Computed values

monoclinic InGaAl2O6 (Cm, No. 8), -0.75% biaxial strain in the (010) plane
functional: PBEsol
hole effective mass (harmonic mean over directions): 3.089 m_e
E_strain: 1.464 meV per atom
mean in-plane normal stress in the tension-positive convention: -2.583 GPa

BaCaW2O8 (I-4), at 15 GPa
functional: SCAN
calculated smallest valence-to-conduction band gap at the same k-point: 4.619 eV

CaCu5-type YCu5
functional: RPBE
remark: doubtful: it includes the strain energy of another functional's geometry
enthalpy of formation: -0.18 eV atom⁻¹

tetragonal LiCuO (I4/mmm, No. 139), +1.12% shear strain between [110] and [001]
functional: PBE
hole effective mass (harmonic mean over directions): 3.164 m_e
E_strain: 0.107 meV per atom
stress in shear: 0.266 GPa

Al2CaS4 (Fd-3m)
functional: PET-OMAD-S+D3(BJ) (machine-learned potential)
V/N: 20.1 Å³ per atom

Y2CdZrO6 (P21/c), -3% uniaxial strain along [100]
functional: HSE06@PBE
calculated smallest valence-to-conduction band gap at the same k-point: 3.667 eV

Ge3SiO8 (C2/m)
functional: PET-OMAD-S (machine-learned potential)
V/N: 9.0 Å³ per atom

CrAl2N3 (Pmmn)
functional: WC
remark: not the ground state
magnetization M: 0.41 μB per atom

trigonal Re2SSe3 (P3m1, No. 156)
functional: r2SCAN
density of states within about 0.2 eV of the Fermi energy: 0.706 states/eV per atom

CsSb2Se4 (P-1), +2% biaxial strain in the (001) plane
functional: PBE+D3(BJ)
hole effective mass (harmonic mean over directions): 0.681 m_e
E_strain: 3.277 meV per atom
mean in-plane normal stress in the tension-positive convention: 0.817 GPa

tetragonal Ca2Au2Pb (P4/mbm, No. 127), -1% uniaxial strain along [110]
functional: MACE-MPA-0 (machine-learned potential)
E_strain: 0.407 meV per atom
σ_uniaxial (tensile > 0): -0.510 GPa

hexagonal Au4In (P-6m2, No. 187)
functional: PBEsol
density of states within about 0.2 eV of the Fermi energy: 0.287 states/eV per atom

PbRu3O8 (C2/m), -2% uniaxial strain along [001]
functional: GFN1-xTB (tight binding)
V/N: 11.8 Å³ per atom

rhombohedral CoAg2Cu2 (R3m, No. 160), +1.5% biaxial strain in the (0001) plane
functional: r2SCAN
magnetization M: 0.39 μB per atom

monoclinic SnSi5Ge6 (Cm, No. 8), -2.4% uniaxial strain along [100]
functional: PBE
remark: doubtful: the gap is so narrow that the bands may be inverted
average electron effective mass: 0.15 m_e

hexagonal LiO, +1.6% uniaxial strain along [11-20], other dimensions held
functional: PBEsol
calculated energy gap: 1.97 eV
experiment: unstrained LiO (P63/mmc): optical gap 3.0 eV (powder, 295 K, UV/Vis diffuse reflectance)

rhombohedral ReAg2Cl6 (R-3, No. 148), -2.4% biaxial strain in the (0001) plane
functional: HSE06@PBE
maximum atom-resolved spin moment: 2.124 Bohr magnetons

tetragonal Sn2Si3Ge5 (I-4m2, No. 119), -2.4% biaxial strain in the (001) plane
functional: rSCAN
remark: doubtful
E_strain: 12.00 meV per atom

tetragonal Fe2Co3Pt3 (P-4m2, No. 115), +2.4% uniaxial strain along [001], other dimensions held
functional: PBE
density of states within about 0.2 eV of the Fermi energy: 0.847 states/eV per atom
DOS spin polarization near EF: -60.39 %
maximum atom-resolved spin moment: 3.021 Bohr magnetons
E_strain: 6.150 meV per atom
σ_uniaxial (tensile > 0): 6.272 GPa

epsilon-FeSi-type NiSi
functional: PBE
K0: 180 GPa
experiment: bulk modulus 161 GPa (powder, diamond anvil cell XRD at room temperature)

tetragonal LaLuNb2O8 (I-4, No. 82)
functional: PBE
remark: doubtful
hole effective mass (harmonic mean over directions): 2.191 m_e

SiS2-type BeCl2
functional: HSE06
calculated energy gap: 7.92 eV

Ga4TeSeS2, sheet
functional: r2SCAN
remark: doubtful
ionisation energy: 5.80 eV

rhombohedral SnPbSe2 (R-3m, No. 166), -3.6% biaxial strain in the (10-10) plane, other dimensions held
functional: PET-MAD-S 1.6 (machine-learned potential)
minimum optical phonon frequency ω_min at the Γ point (imaginary modes negative): 50.90 cm^-1